Simulation summary

crystal; space group; case; functional; remark; cell volume per atom [Å³/atom]; lab value
FePtNiCu; I-4m2; -; MS1; -; 12.2; -
Nb2S3; P2_1/m; -; HSE06; -; 17.8; -
SmInTeSe; R3m; 1/1 superlattice; PET-OMat-S (machine-learned potential); -; 32.8; -
ordered Co2PtAl1.5Ga1.5; Pmmm; 2/2 superlattice; PBEsol; -; 12.4; -
Cu3C; R-3c; -; PBEsol; -; 10.9; -
HfVTe4; P-3m1; 1/1 superlattice; LDA; -; 24.8; -
Cu2C2N2SeS; Pm; 3 + 3 superlattice; PBEsol; -; 17.8; -
orthorhombic Ag3Sn; -; -; PBEsol; -; 18.2; volume = 18.49 Å³/atom (diffraction)
Zr6Al2BC; R-3m; 2/2 superlattice; PBEsol; -; 18.5; -
Sc4Os3Ru3Co2; R-3m; 1/1 superlattice; HSE06; -; 15.8; -
Hf4Co2NiPt; Pm; 1/1 superlattice; r2SCAN; -; 16.4; -
NiPtZn6; P4/mmm; 1/1 superlattice; vdW-DF3-opt2; -; 13.3; -
ordered Zn0.5Cd0.5S; P4/mmm; 3/3 superlattice; SevenNet-l3i5 (machine-learned potential); -; 18.9; -
AlAg; P-6m2; 1/1 superlattice; PET-MAD-S 1.6 (machine-learned potential); -; 16.5; AlAg (R-3m): volume = 17.18 Å³/atom (diffraction)
Ti2GaN; P6_3/mmc; -; SOGGA; -; 12.6; -
Mo2Ag2CuAl3; P4mm; -; PBEsol; -; 14.9; -
Z phase (NbCrN); -; -; r2SCAN; -; 11.1; volume = 11.36 Å³/atom (diffraction)
PdPtNi2Ge2; P2_1/m; 2/2 superlattice; PBEsol; -; 13.4; -
Ni3Pd3Sn2; P2_1/m; 2/2 superlattice; r2SCAN; -; 14.5; -
rock-salt InAs; Fm-3m; -; vdW-DF-cx; -; 23.2; InAs (F-43m): volume = 27.79 Å³/atom (diffraction)
VB; Pnma; -; r2SCAN; -; 9.0; VB (Cmcm): volume = 9.16 Å³/atom (295 K, diffraction)
ordered Al0.5In0.5Se; Pmmm; 3/3 superlattice; HSE06; -; 24.0; -
MgMnSe2; P4/mmm; 1/1 superlattice; PBEsol; not the ground state; 19.4; -
ordered In0.25Al0.5Ga0.25P0.5Sb0.5; P1; -; r2SCAN; -; 25.7; -